Simulation summary

| crystal | symmetry | system | method | calculated band gap [eV] | experiment |
|---|---|---|---|---|---|
| ordered Sc0.25In0.5Al0.25N | Pmm2 | - | GGA-PBEsol | 1.03 | - |
| ordered Cs2S0.5Te0.5 | R-3m | - | PBEsol0 | 3.30 | - |
| BaLu2Se3 | P-3m1 | - | optB88-vdW | 0.00 | - |
| LaIrRh | Imma | - | HSE | 0.00 | - |
| In2Ga2Al2SbAs5 | P1 | - | HSE | 1.20 | - |
| Mg2LaGdSc4Pt4 | C2/m | - | HSE | 0.00 | - |
| wolframite-type scandium orthoniobate | - | - | HISS | 6.09 | optical gap = 4.8 eV (from a fit with excitons, not a Tauc plot, at room temperature, by diffuse reflectance, on a powder) |
| SrZn2O3 | Immm | - | HSE | 2.84 | - |
| IrIn6 | P4/mmm | - | HSE | 0.00 | - |
| AlLa | Pm-3m | at the lattice parameters of MgLa | AM05 | 0.00 | unstrained AlLa (Cmcm): band gap = 0 eV (a metal, no gap) |
| ordered In0.25Ga0.75Sb0.25As0.75 | Pm | - | HSE | 0.53 | - |
| Pb6S5Se | P-3m1 | - | HSE03 | 0.73 | - |
| hafnium(IV) oxide | P42/nmc | - | GGA-PBEsol | 4.64 | HfO2 (phase not stated): band gap = 6.0 eV (gate dielectric) |
| yttrium oxytelluride | I4/mmm | - | DFT-LDA | 1.01 | - |
| Ba2Mg2Al | C2/m | - | r²SCAN | 0.00 | - |
| ordered Ge0.4Si0.6 | Cm | - | HSE12s | 1.00 | - |
| TaInF6 | Fm-3m | - | r2SCANh | 4.89 | - |
| SiC | P3m1 | -1.5% biaxial strain in the (11-20) plane | GW (G0W0@HSE06) | 2.86 | unstrained SiC (phase not stated): band gap = 2.3 eV (298 K, one of two polymorphs) |
| Sr2MgCu | Cmmm | - | r2SCAN+D4 | 0.00 | - |
| ordered K0.2Na0.8I | R-3m | - | DD-r2SCANH+SOC | 5.81 | - |
| bromellite (beryllium monoxide) | - | +1% biaxial strain parallel to (10-10) | PBEsol+D3 | 7.33 | unstrained BeO (wurtzite, P63mc): band gap = 10.6 eV |
| beta-SbO2 | C2/c | - | DD-RSH-CAM | 4.17 | SbO2 (phase not stated): optical gap = 2.95 eV (UV spectroscopy) |
| YZnAsO | R-3m | - | r2SCAN0 | 2.34 | YZnAsO (P4/nmm): band gap = 1.9 eV (optical) |
| Na2ZnSnTe4 | I-4 | - | HSE | 2.02 | - |
| V3Te2 | I4/mmm | - | r2SCAN+D3(BJ) | 0.00 | - |
| Ag2SnSeTe2 | Cmc21 | - | HISS+SOC | 0.64 | - |
| ScInN2 | I41/amd | +1.5% biaxial strain in the (001) plane | revTPSS | 1.59 | - |
| Sr2BiSbO6 | R-3 | - | HISS | 4.05 | - |
| Be3HgTe4 | P-43m | under biaxial strain of +3% in the (110) plane, other dimensions fixed | GGA-PBEsol | 0.88 | - |
| calcium dioxide | Immm | - | HSEsol | 3.92 | - |
| Lu3Zr2N4 | P-3m1 | - | HSE | 0.00 | - |
| Mg5SSe4 | Immm | at 8 GPa | HSE | 2.89 | - |